DFT results

GdY6HfSi8O28 (P1) was studied in r²SCAN, where its volume per atom equals 12.8 Å^3/atom.
Within r²SCAN, ordered Cd₀.₅Zn₀.₅O (Pna2₁) is found to have a volume per atom of 13.9 Å^3/atom.
Mg2Hf4TiNbN8 (I4/mmm) was studied in r²SCAN, where its volume per atom equals 10.9 Å^3/atom.
Within r²SCAN, ScTi₃Ru₆Si₂ (Immm) is found to have a volume per atom of 13.9 Å^3/atom.
Within r2SCAN+rVV10, Rb₃Ca₂F₇ (I4/mmm) is found to have a volume per atom of 18.4 Å^3/atom.
Within r2SCAN+rVV10, TaSe₅ (Cmcm) is found to have a volume per atom of 24.8 Å^3/atom.
Within r²SCAN, Pd₂PtSi (Pnma) is found to have a volume per atom of 14.6 Å^3/atom.
Within r2SCAN+rVV10, LiAuF4 (Cmc21) is found to have a volume per atom of 12.7 Å^3/atom. Experimentally, LiAuF4 (C2/c) has a volume of 12.22 Å³/atom (diffraction).
Within r2SCAN+U, FeVO4 (Cmcm) is found to have a volume per atom of 11.9 Å^3/atom. When FeVO4 (Cmcm) is measured, the volume is 11.86 Å³/atom (diffraction).
PtCuZn2 (Fm-3m) was studied in r2SCAN+rVV10, where its volume per atom equals 13.3 Å^3/atom.
Within r²SCAN, CuAlSnGeN4 (I-4) is found to have a volume per atom of 11.9 Å^3/atom.
Within r²SCAN, Al₃VO₆ (P2) is found to have a volume per atom of 8.9 Å^3/atom.
La3CS2 (I4/mmm) was studied in r2SCAN+rVV10, where its volume per atom equals 24.1 Å^3/atom.
Within r²SCAN, silicon carbide (Pnnm) is found to have a volume per atom of 10.4 Å^3/atom. Measurements on SiC (24-layer polytype, R3m) find a volume of 10.37 Å³/atom (diffraction).
Within r2SCAN+U, Ni₁₈Co₅O₂₄ (P3̄m1) is found to have a volume per atom of 9.3 Å^3/atom.
Ca₄LaAsSe₄ (I4/m) was studied in r2SCAN+rVV10, where its volume per atom equals 26.7 Å^3/atom.
Mg₉Be (Pmmn) was studied in r²SCAN, where its volume per atom equals 20.9 Å^3/atom.
TiWC₂ (I4₁/amd) was studied in r²SCAN, where its volume per atom equals 10.2 Å^3/atom.
Within r²SCAN, aluminum phosphide (I4̄3d) is found to have a volume per atom of 19.8 Å^3/atom.
Nb₁₈N₁₉ (Pmm2) was studied in r²SCAN, where its volume per atom equals 11.0 Å^3/atom.
Within r²SCAN, KIr₂Ge₂ (I4/mmm) is found to have a volume per atom of 19.8 Å^3/atom.
Within r²SCAN, LiMg₂Hf₂TaN₆ (Fddd) is found to have a volume per atom of 10.8 Å^3/atom.
Na4Fe5Ge7O24 (P1) was studied in r2SCAN+U, where its volume per atom equals 11.8 Å^3/atom.
Within PBE0, Ba₈Sr₇Y₉Al₈O₃₉N (Pm) is found to have a volume per atom of 14.1 Å^3/atom.